First-principles data

Formula & Space group & System & Functional & Cell volume per atom [Å^3/atom] & measured \\
\hline
CNZr$_2$ & P3m1 & - & HISS & 12 & - \\
Ge$_2$MgSrZn$_2$ & P$\bar{3}$m1 & -1.6% biaxial strain in the (0001) plane & SOGGA & 20 & - \\
Br$_4$Cs$_2$I$_2$Th & C2/m & - & r2SCAN+D4 & 42 & - \\
Te$_2$Ti$_3$ & I4/mmm & - & r2SCAN+D3(BJ) & 22 & - \\
tantalum(III) nitride (TaN) & P$\bar{6}$2m & - & PET-OMat-S (machine-learned potential) & 12 & volume 11.34 Å³/atom (diffraction) \\
dithallium selenide (Tl$_2$Se) & P$\bar{3}$m1 & - & rSCAN & 33 & - \\
2H-germanium & - & - & rSCAN & 23 & Ge (Fd-3m): volume 22.64 Å³/atom (298 K, diffraction) \\
Au$_5$Sn & C2 & - & GGA-PBEsol & 18 & Au5Sn (R32): volume 17.88 Å³/atom (diffraction) \\
Al$_4$NP$_3$ & P$\bar{4}$m2 & - & GGA-PBEsol & 17 & - \\
AgLa$_2$Y & P4/mmm & - & r²SCAN & 31 & - \\
Ba$_3$Sn$_8$Sr & Pmn2$_1$ & - & HSE03 & 36 & - \\
Rh$_3$Ti & Pm$\bar{3}$m & +3% uniaxial strain along [001] & PET-OMAD-S (machine-learned potential) & 14 & unstrained Rh3Ti (Pm-3m): volume 13.96 Å³/atom (diffraction) \\
Ga2S2Se & Cc & - & HSE & 24 & - \\
NbTiZn$_2$ & P4/mmm & -1% uniaxial strain along [100] & GGA-PBEsol & 15 & - \\
tetragonal Rb$_{2}$KIrCl$_{6}$ (rubidium potassium iridium chloride) & I4/m & - & PET-MAD-S 1.6 (machine-learned potential) & 29 & - \\
Cu3Au-type MnNi$_3$ & - & +0.8% biaxial strain in the (001) plane & HSE & 12 & unstrained MnNi3 (Pm-3m): volume 11.60 Å³/atom (diffraction) \\
AsGa$_3$N$_2$ & P3m1 & +2% biaxial strain in the (10-10) plane & HSEsol & 15 & - \\
Lu2Ti2O7 & C2/m & - & SevenNet-0+D3(BJ) (machine-learned potential) & 14 & - \\
Ag$_2$CdGeS$_2$Se$_2$ & C2 & - & DFT-LDA & 23 & - \\
gallium monoarsenide (GaAs) & P4$_2$/mnm & +1.2% biaxial strain in the (001) plane & PET-OMat-S (machine-learned potential) & 26 & unstrained GaAs (F-43m): volume 22.59 Å³/atom (diffraction) \\
AsGa$_2$In$_2$P$_2$Sb & P2 & - & r²SCAN & 26 & - \\
C$_2$Ge$_7$Sn & I$\bar{4}$m2 & - & r2SCAN+D3(BJ) & 19 & - \\
zinc-blende indium monoantimonide & - & - & r²SCAN & 35 & volume 33.85 Å³/atom (diffraction) \\
AlCZr$_2$ MAX phase & - & - & HISS & 17 & - \\